Calculated properties

LiBaSb (P6_3/mmc) by r2SCAN+rVV10 with independent particles and HSE06's gap, where absorption reaches 1 per μm (remark: by direct transitions alone, 0.23 eV above the indirect gap) -> absorption onset (α = 1 μm⁻¹) 1.48 eV
SrCu4Sn2 (I4/mcm) by DFT-r2SCAN -> atomic volume 18.5 Å^3/atom
UAl3C3 (P6_3/mmc) by DFT-r2SCAN -> rms Fermi velocity 3.87 10⁵ m/s
NiSiTe (F-43m) by r2SCAN, from the optical spectrum -> conduction-electron plasma energy 1.63 eV
Zn3TeO6 (R3) by DFT-r2SCAN -> net magnetization 0.00 μ_B/atom
BaOs2P2 (I4/mmm) by DFT-PBEsol -> logarithmic average phonon frequency ω_log 14.1 meV, λ_ep⟨(ħω)²⟩ 144 meV²
BaAg2GeSe4 (I222) by DFT-r2SCAN -> ε_∞ (r2SCAN) 7.12
WO3 (C2) by r2SCAN+U -> heat of formation -2.19 eV atom⁻¹ [lab value: WO3 (P21/c): formation enthalpy = -842.9 kJ/mol]
1T-MoS2 (P-3m1) by r2SCAN+rVV10 -> density ρ 4.96 g cm⁻³, decomposition energy (negative if stable) 293 meV/atom, atomization energy per atom 4.75 eV atom⁻¹, N(E_F) 0.36 per eV per atom [lab value: MoS2 (P63/mmc): cohesive energy = 5.13 eV per atom (heats of formation); MoS2 (hexagonal, P63/mmc): density = 5060 kg/m³, or 5.06 g/cm³ (298 K)]
RbMgPS4 (I222) by r2SCAN+rVV10 -> atomic volume 27.4 Å^3/atom
Hg2P2Se6 (C2/m) by vdW-DF3-opt2 -> heat of formation -0.07 eV atom⁻¹
ScMo7 (Im-3m) by DFT-PBEsol -> net magnetization 0.00 μ_B/atom
Ba2IrAl (R3m) by DFT-r2SCAN -> atomic volume 37.3 Å^3/atom
Na2ReP2 (Ibam) by r2SCAN+rVV10 -> hyperbolic bandwidth 0.36 eV, chroma C* 17, L* colour parameter 54, a* (CIE 1976 L*a*b*) 10, CIELAB yellow-blue coordinate b* -14, minimum principal-axis plasma energy ħω_p,min 1.32 eV
CaSnSiO5 (C2/c) by DFT-r2SCAN -> ε_∞ (r2SCAN) 3.19
BaPdP (P2_13) by linear response in PBEsol -> dimensionless e-ph coupling constant 0.26
TaSeCl3 (Cmce) by DFT-HSE06 -> calculated E_gap 1.11 eV
In3AlAs2Te3 (Cm) by DFT-r2SCAN -> electron effective mass m* 0.11 m_0
matlockite (PbClF) (P4/nmm) by rev-vdW-DF2 -> density ρ 7.09 g cm⁻³, decomposition energy (negative if stable) -39 meV/atom [lab value: density = 7.21 g/cm³ (matlockite)]
LiAg(CO3)2 (P-1) by the Bethe-Salpeter equation (on r2SCAN's bands) -> BSE binding energy of the lowest singlet exciton 0.808 eV, energy of the first bright exciton relative to the lowest singlet exciton 321 meV, energy spacing from the lowest singlet exciton (S_1) to the first nondark one 321 meV, total oscillator strength of the first bright excitonic transition 0.55 per nm³, f_osc (first bright exciton, optimal polarization) 1.6 per nm³, E(S_1) − E(T_1) 369.9 meV
TaSiTe (P4/nmm) by phonons alone in r2SCAN, at 300 K -> mean free path of conduction electrons at 300 K with the r2SCAN meta-GGA 7.7 nm
YHSe (P6_3/mmc), temperature: 300, carriers: holes, doping: 19 by DFT-r2SCAN -> DP constant for holes 1.1 eV, ε_inf specified in the AMSET settings 7.6, ε_s (AMSET input) 15.4, effective phonon energy for polar optical scattering 38 meV, longitudinal elastic modulus (AMSET input) 175 GPa
ReB3 (P-6m2) by anisotropic Eliashberg theory in PBEsol -> superconducting critical temperature T_c (anisotropic Migdal–Eliashberg) 0.0 K
ScZn9Sb2 (P321) by r2SCAN+rVV10 -> density ρ 6.67 g cm⁻³, decomposition energy (negative if stable) 114 meV/atom, atomization energy per atom 2.16 eV atom⁻¹, N(E_F) 0.28 per eV per atom
Ti5O9(OH)2 (C2) by DFT-r2SCAN -> net magnetization 0.00 μ_B/atom
MgMn2Bi2 (P-3m1) by DFT-r2SCAN -> largest principal effective mass of holes 1.51 m_0, vertical energy spacing from the valence band edge to the next band below 0.00 eV, minimum CB to CB+1 separation ΔE_min around the CBM 0.56 eV, smallest separation ΔE_min to the next band for near-edge hole states 0.00 eV
Na2NiTe2 (Cmc2_1), gap: own, wavelength: 2000, thickness: 500 by r2SCAN with independent particles and r2SCAN's gap, at 2000 nm -> optical constant n at 2000 nm 3.25, birefringence (λ = 2000 nm) 1.048
NaCuZrS3 (Cmcm) by DFT-HSE06 -> calculated E_g (direct) 1.43 eV [lab value: band gap = 1.4 eV (powder, diffuse reflectance)]
RbKSiF6 (F-43m) by DFT-r2SCAN -> electronic dielectric constant 1.87, lowest optical phonon frequency 75 cm-1, top of the phonon spectrum at Γ with the LO–TO correction applied 797 cm-1, reciprocal effective permittivity for polarons (1/ε∞ − 1/ε0) 0.342
LiAuAs (F-43m) by DFT-r2SCAN -> atomic volume 18.2 Å^3/atom
Na2WS4 (I-42m) by r2SCAN+rVV10 -> net magnetization 0.00 μ_B/atom
LaRuH5 (Immm) by AMSET without the carriers' screening of phonons (r2SCAN's bands fitted to HSE06's, with spin-orbit coupling) -> AMSET-calculated hole mobility μ_h at 300 K 22 cm² V⁻¹ s⁻¹, maximum p-type power factor at 300 K from AMSET 3.5 μW/(cm K²), thermoelectric power from AMSET for 10¹⁹ holes/cm³ at 300 K 255 μV K⁻¹, AMSET-predicted p-type electrical conductivity at a carrier density of 10¹⁹ cm⁻³ and T = 300 K 29 S/cm, maximum p-type thermoelectric figure of merit at 300 K (assumed κ_L) 0.09, μ_h (AMSET, 300 K, second-best axis) 21 cm² V⁻¹ s⁻¹